Computed values

rock salt SnSe(0 0 1) slab, 6.0 Å thick film / SCAN / computed direct gap E_g,dir 0.977 eV; vs observed: bulk SnSe (orthorhombic (GeS-type, Pnma)): smallest direct gap = 1.07 eV (single crystal, 20 K, photoreflectance)
α-CdSO4 / HSE06@PBE / computed direct gap E_g,dir 5.096 eV
theta-Al2O3(1 0 0) slab, 11.6 Å thick film / HSE06@PBE / computed direct gap E_g,dir 6.147 eV; vs observed: bulk Al2O3 (α, R-3c): band gap = 8.8 eV (direct)
Sb2Se2Te (R3m), sheet, 2 layers / HSE06 / computed direct gap E_g,dir 0.637 eV
InGa5Se4S2 (Cm) / HSE06@PBE / computed direct gap E_g,dir 1.611 eV
ordered H2Cd0.5Zn0.5O2 (P2/m), sheet, 2 layers thick / HSE06@PBE / computed direct gap E_g,dir 3.966 eV
ordered Zr0.75Hf0.25Se2 (Pmm2), sheet, 2 layers thick / HSE06@PBE / computed direct gap E_g,dir 1.690 eV
Cd3SeTe2 (I-4m2), (100) surface, 9.0 Å film / HSE06 / computed direct gap E_g,dir 2.140 eV